Computed values

compound & symmetry & case & theory & remark & computed bandgap energy [eV] & measured \\
\hline
ordered AlAs$_{0.5}$P$_{0.5}$ & P3m1, trigonal & - & HSE06@PBE & - & 2.30 & - \\
PdPtCd$_{4}$MgZn & Fmm2, orthorhombic & - & GGA-PBE & - & 0.00 & - \\
silicon(IV) oxide & Pna2$_{1}$, orthorhombic & - & GGA-PBE & - & 5.72 & SiO2 (phase not stated): band gap 9.0 eV (indirect) \\
Ba$_{2}$SrCaTi$_{4}$O$_{12}$ & I4/mmm, tetragonal & - & HSE & - & 3.17 & - \\
V$_{2}$N$_{3}$(10$\bar{1}$0) surface & P$\bar{3}$m1, trigonal & thickness t = 7.2 Å & r²SCAN & - & 0.00 & - \\
Ge5Si & P3m1 & (11-20) surface, 8.1 Å film, hydrogen-capped & GGA-PBEsol & - & 0.98 & - \\
Sb4Ga2Se6Te3 & Cm & - & PBE+D3 & - & 0.00 & - \\
SnGeSc4Te8 & C222 & - & WC & doubtful: the gap is so narrow that the bands may be crossed or inverted & 0.14 & - \\
monoclinic AlGaO3 & C2/m & - & HSE06@PBE & - & 5.06 & AlGaO3 (alloy, R-3c): band gap 6.45 eV (film, XPS energy-loss onset) \\
ordered Zr$_{0.5}$Hf$_{0.5}$O$_{2}$(010) surface & P2$_{1}$/m, monoclinic & thickness t = 6.9 Å & GGA-PBE & - & 4.42 & - \\
cubic potassium silicofluoride(110) surface & - & thickness t = 8.6 Å & GGA-PBE & - & 6.75 & bulk K2SiF6 (Fm-3m): optical gap 9.6 eV (powder, 7.3 K, exciton peak in synchrotron VUV luminescence excitation spectrum) \\
HfPbGeSiO$_{8}$ & P$\bar{1}$, triclinic & - & GW (G0W0 from PBE) & - & 2.39 & - \\
TiSe & Pnma & (010) surface, 5.1 Å film & GGA-PBE & - & 0.00 & - \\
Li$_{2}$GaAlO$_{4}$(010) surface & C2/m, monoclinic & thickness t = 7.1 Å & PBE+D3 & - & 2.67 & - \\
α-quartz-type beryllium difluoride(0001) surface & - & thickness t = 5.3 Å & PBE+D3 & - & 7.34 & - \\
lead(II) oxalate & P$\bar{1}$, triclinic & - & HSE06@PBE & - & 4.11 & - \\
Sr$_{2}$Ca$_{2}$SiGe(100) surface & Pmn2$_{1}$, orthorhombic & thickness t = 9.8 Å & MS2 & - & 0.37 & - \\
TlGaSeTe & R3m, rhombohedral & sheet, N = 3 layers & DFT-LDA & - & 0.00 & - \\
Al$_{6}$AsPN$_{4}$ & Cm, monoclinic & - & HSE06@PBE & - & 3.04 & - \\
SnCSi$_{6}$ & Pm, monoclinic & - & RPBE & - & 0.00 & - \\
HfZrSiGeO$_{8}$ & I$\bar{4}$, tetragonal & - & HSE06@PBE & - & 6.13 & - \\
YScGeSiO7 & P1 & - & GGA-PBEsol & doubtful & 4.56 & - \\
SnZrF6 & P2/c & sheet, 2 layers & PBE0@PBE & - & 6.00 & - \\
indium(II) selenide(001) surface & Pnnm, orthorhombic & thickness t = 8.3 Å & HSE06@PBE & doubtful & 1.76 & bulk InSe (ε and β): band gap 1.25 eV (298 K, direct, approximate) \\
SrBiS$_{2}$F & P4/nmm, tetragonal & sheet, 1L & HSE06@PBE & - & 1.21 & bulk SrBiS2F (tetragonal layered, P4/nmm): band gap 1.07 eV (powder, optical absorption) \\
B1 aluminium nitride(001) surface & - & thickness t = 12.2 Å & HSE & - & 4.32 & bulk AlN (P63mc): band gap 6.3 eV (direct) \\
TaNb2 & Fmmm & (001) surface, 7.0 Å film & GGA-PBE & - & 0.00 & - \\
Cs3HF2 & Immm & (001) surface, 12.8 Å film & HSE06@PBE & - & 3.27 & - \\
ZrPtGe & F-43m & (110) surface, 4.3 Å film & HSE & doubtful: the step to a band edge, which was taken from another method's bands, may not hold here & 0.64 & - \\
Cd$_{2}$HgZn$_{2}$S$_{5}$(11$\bar{2}$0) surface & R3m, rhombohedral & thickness t = 6.0 Å & HSE03 & - & 2.63 & - \\
yttrium monoaluminate & R$\bar{3}$c, rhombohedral & - & GGA-PBEsol & - & 4.99 & - \\
In2PSb & R3m & (11-20) surface, 8.9 Å film & GGA-PBE & - & 0.87 & - \\